Calculated properties

crystal, symmetry, case, theory, result, experiment
spinel magnesium cobaltite, -, initial space group Fd-3m, MACE-MPA-0 (machine-learned potential), polycrystalline shear modulus in the Voigt-Reuss-Hill approximation 62.00 GPa; isotropic Young's modulus in the Voigt–Reuss–Hill (VRH) scheme 163.4 GPa; structural energy difference relative to the Pmmn form -34.79 meV/atom; Poisson's ratio from the Hill-averaged bulk and shear moduli 0.318; longitudinal sound velocity v_l (polycrystalline) 6.893 km/s; S-wave velocity of the polycrystalline material 3.560 km/s, -
face-centered cubic rhodium, -, -, MACE-MPA-0 (machine-learned potential), polycrystalline shear modulus in the Voigt-Reuss-Hill approximation 149.2 GPa; isotropic Young's modulus in the Voigt–Reuss–Hill (VRH) scheme 383.6 GPa; C11 441.1 GPa; C12 225.9 GPa; C44 185.8 GPa, "shear modulus 149.9 GPa, Young's modulus 378.93 GPa (A1), C11 412.6 GPa (single crystal, 300 K), C12 194 GPa (single crystal), C44 184.1 GPa (single crystal, 300 K)"
Y2BiTaO7, "Imma, #74", -, MACE-MPA-0 (machine-learned potential), polycrystalline shear modulus in the Voigt-Reuss-Hill approximation 77.69 GPa; isotropic Young's modulus in the Voigt–Reuss–Hill (VRH) scheme 199.2 GPa; Poisson's ratio from the Hill-averaged bulk and shear moduli 0.282; longitudinal sound velocity v_l (polycrystalline) 5.958 km/s; S-wave velocity of the polycrystalline material 3.284 km/s; Debye characteristic temperature from elastic data 449.5 K, -
TiPt2NiSi4, "Pm, #6", -, MACE-MPA-0 (machine-learned potential), polycrystalline shear modulus in the Voigt-Reuss-Hill approximation 56.86 GPa; isotropic Young's modulus in the Voigt–Reuss–Hill (VRH) scheme 152.1 GPa; Poisson's ratio from the Hill-averaged bulk and shear moduli 0.337; longitudinal sound velocity v_l (polycrystalline) 5.167 km/s; S-wave velocity of the polycrystalline material 2.561 km/s; Debye characteristic temperature from elastic data 350.3 K, -